compound; symmetry; functional; volume [Å³ per atom]; experiment
Lu₂TaAsO₈; Cm, monoclinic; GGA-PBEsol; 11.9; -
MgZn2S2Se; F222; GGA-PBE; 22.2; -
ordered Si₀.₅Ge₀.₃Sn₀.₂; Imm2, orthorhombic; GGA-PBEsol; 23.4; -
Ba2HfZrO6; P4/mmm; GGA-PBEsol; 14.5; -
α-GeSe; Pnma; rev-vdW-DF2; 23.4; volume 22.91 Å³/atom (diffraction)
GaAlO₃; R3c, rhombohedral; MACE-MPA-0 (machine-learned potential); 9.3; -
TiO₂; P6₃/mmc, hexagonal; rigid-ion Morse (force field); 23.3; TiO2 (P42/mnm): volume 10.40 Å³/atom (diffraction)
CoNiGeSi; Pmn2₁, orthorhombic; GGA-PBEsol; 12.2; -
CaCdCl4; C2/m; PBE+D3(BJ); 26.2; -
AgBiOTe; P4/nmm, tetragonal; SevenNet-l3i5 (machine-learned potential); 21.8; -
TaSeS; R3m, rhombohedral; PBE+D3(BJ); 19.8; -
ordered Hf₀.₅Ti₀.₅SSe; Pm, monoclinic; rev-vdW-DF2; 22.2; -